rhombohedral Cs₄BiTaCl₁₂ (No. 166); GGA-PBE; atomic volume: 37.4 Å3/atom
trigonal TlGaPAs (No. 156); GGA-PBEsol; atomic volume: 24.8 Å3/atom
monoclinic MgZn₅S₆ (No. 8), +2% uniaxial strain along [001]; GGA-PBE; atomic volume: 20.8 Å3/atom
orthorhombic ScHfMo₂Ga₂ (No. 38), -3% uniaxial strain along [010]; PET-OMAD-S (machine-learned potential); atomic volume: 16.9 Å3/atom
monoclinic ordered PbGe₀.₅Si₂.₅ (No. 8); PET-OMat-S (machine-learned potential); atomic volume: 25.3 Å3/atom
trigonal In₂GaAlN₄ (No. 156); GGA-PBE; atomic volume: 13.6 Å3/atom
simple cubic germanium; r²SCAN; atomic volume: 19.2 Å3/atom; vs experiment: Ge (Fd-3m): volume = 22.64 Å³/atom (298 K, diffraction)
A15 V3Ga (Pm-3n); GGA-PBE; atomic volume: 13.7 Å3/atom